Q: What does PET-OMAD-S (machine-learned potential) give for Ti4Fe2O (C2/m) (+1% biaxial strain in the (001) plane)?
A: The V/N is 12.8 Å³ per atom.
Experiment gives unstrained Ti4Fe2O (Fd-3m) a volume of 12.82 Å³/atom (diffraction).

Q: What does rVV10 give for B2NSb (P-3m1)?
A: The V/N is 13.3 Å³ per atom.

Q: What does MACE-MPA-0 (machine-learned potential) give for YScO3 (yttrium scandate) (Pm-3m)?
A: The energy relative to the R-3c phase is 383.9 meV per atom.

Q: What does PET-OMat-S+D3(BJ) (machine-learned potential) give for InAlSn2O6 (R3) (+1% biaxial strain in the (0001) plane)?
A: The V/N is 12.6 Å³ per atom.

Task: estimate the HSE03 result for In3NAs2 (Imm2).
Answer: calculated band-gap energy 0.00 eV

Task: estimate the GFN1-xTB (tight binding) result for fluorite-type nickel disilicide (+3.6% uniaxial strain along [001]).
Answer: strain energy -1.516 meV per atom and uniaxial stress (tension positive) -0.504 GPa

Task: estimate the DFT (PBE) result for InGa2AlO6 (Cm) (at 6 GPa).
Answer: V/N 10.7 Å³ per atom

Task: estimate the DFT (PBEsol) result for Mg4SSeTe2 (Aem2).
Answer: E_form -1.05 eV per atom

Task: estimate the DFT (PBE) result for CoCu3 (P-6m2).
Answer: net magnetic moment μ 0.40 μB/atom

Task: estimate the DFT (PBE) result for PbHgSSe (P3m1).
Answer: electron band mass 0.22 mₑ

Q: What does DFT (PBEsol) give for CaB2SnO6 (R-3) (at 6 GPa)?
A: The volumetric strain is -4.480 %.

Q: What does PBE+D3(BJ) give for AuInPCl (Pmn21)?
A: The a is 4.087 Å, the b is 8.922 Å, the lattice parameter c is 4.877 Å, the theoretical density is 7.064 g/cm3 and the average nearest-neighbor distance ⟨dNN⟩ is 2.409 Å.

Task: estimate the PET-MAD-S 1.6 (machine-learned potential) result for TaVO5 (Pm) (at 3 GPa).
Answer: V/N 12.0 Å³ per atom
In experiments on TaVO5 (Pnma) at ambient pressure, the volume is 16.19 Å³/atom (diffraction).

Q: What does DFT (PBEsol) give for PdAuSn8 (C222)?
A: The maximum distance from Au to its first-shell neighbors is 2.894 Å.

Task: estimate the DFT (PBEsol) result for PbSnSbCl (R3m) (+1% biaxial strain in the (0001) plane) (remark: without LO-TO splitting).
Answer: maximum zone-center phonon frequency (no LO-TO splitting) 130 cm⁻¹

Task: estimate the DFT (PBE) result for Ni2GeSi (Pmc21) (-1.5% biaxial strain in the (100) plane).
Answer: density of states within about 0.2 eV of the Fermi energy 0.281 states/eV per atom, strain energy 2.810 meV per atom and average of the two in-plane principal stresses (tension taken as positive) -2.579 GPa

Q: What does DFT (PBE) give for RuCoNi3Al5 (Amm2) (-3% uniaxial strain along [010])?
A: The net magnetic moment μ is 0.11 μB/atom.

Q: What does DFT (PBE) give for Ta2Nb4AsP5 (Cm) (+1% uniaxial strain along [001])?
A: The a is 11.93 Å, the b is 3.340 Å, the lattice parameter c is 10.23 Å, the theoretical density is 8.191 g/cm3, the average nearest-neighbor distance ⟨dNN⟩ is 2.547 Å and the shortest P–X distance (X in the first shell) is 2.532 Å.

Q: What does DFT (PBEsol) give for Zr3Si3N8 (R3) (-3% biaxial strain in the (0001) plane)?
A: The electron band mass is 1.27 mₑ.

Q: What does revTPSS give for A15 trivanadium silicide (Pm-3n) (-0.5% biaxial strain in the (111) plane)?
A: The density of states within about 0.2 eV of the Fermi energy is 1.497 states/eV per atom.

Task: estimate the DFT (PBE) result for InBSb2 (R3m).
Answer: E_form 0.45 eV per atom

Q: What does PET-OMat-S (machine-learned potential) give for WMoSi4 (P2) (+2% biaxial strain in the (001) plane, other dimensions held)?
A: The strain energy is 16.25 meV per atom and the average of the two in-plane principal stresses (tension taken as positive) is 9.204 GPa.

Task: estimate the PBE+D3(BJ) result for BiSe (bismuth monoselenide) (P63/mmc).
Answer: V/N 26.7 Å³ per atom
In experiments on BiSe (Fm-3m), the volume is 26.87 Å³/atom (diffraction).

Task: estimate the SevenNet-0 (machine-learned potential) result for Cu2AsF (P-4m2) (remark: doubtful: it relaxed to a cell whose proportions differ from the given one's by over 8%).
Answer: E_form -0.53 eV per atom

Q: What does PBE+D3(BJ) give for MoReS2Te2 (P-6m2)?
A: The density of states within about 0.2 eV of the Fermi energy is 0.349 states/eV per atom.

Task: estimate the DFT-LDA result for NiAgAl2 (R3m) (remark: doubtful: it includes the strain energy of another functional's geometry).
Answer: E_form -0.06 eV per atom

Task: estimate the r2SCAN meta-GGA result for Pb2Si (Imm2) (+1.5% uniaxial strain along [100], other dimensions held).
Answer: density of states within about 0.2 eV of the Fermi energy 0.176 states/eV per atom, strain energy 1.427 meV per atom and uniaxial stress (tension positive) 0.940 GPa

Task: estimate the PBE+D3(BJ) result for Nb3MoS8 (P-6m2).
Answer: V/N 18.4 Å³ per atom

Q: What does MS2 give for CdAlS2Cl (P2/m)?
A: The calculated band-gap energy is 1.72 eV.

Q: What does DFT (PBEsol) give for beta-lithium gallium oxide?
A: The V/N is 10.8 Å³ per atom.
Measurements on LiGaO2 (Pna21) find a volume of 10.75 Å³/atom (diffraction).

Q: What does PET-OMat-S (machine-learned potential) give for Ge3Si5 (Cm) (at 8 GPa)?
A: The V/N is 19.7 Å³ per atom.

Q: What does DFT (PBEsol) give for RuIrO4 (Cmmm) (-2.4% biaxial strain in the (010) plane)?
A: The V/N is 10.1 Å³ per atom.